## ScGaAl2N4 in Cm
SevenNet-l3i5+D3(BJ) (machine-learned potential) results
shear modulus (Hill average): 76.23 GPa
Young's modulus (Hill average): 200.2 GPa
Poisson's ratio (Hill average): 0.314
longitudinal speed of sound in a polycrystal: 8.365 km/s
transverse speed of sound in a polycrystal: 4.360 km/s
elastic Debye temperature: 641.1 K

## rhombohedral elemental bismuth, -1.5% [1-100] uniaxial strain
PET-OMat-S (machine-learned potential) results
remark: without LO-TO splitting
top optical phonon: 96 cm-1
expt.: unstrained Bi (rhombohedral (A7), R-3m): highest zone-centre phonon 98 cm⁻¹ (Raman)

## Zn2Co2Ge in P-3m1
optB88-vdW results
computed band gap: 0.00 eV

## TiV2Rh9 in P-3m1
PBEsol results
bulk modulus: 279 GPa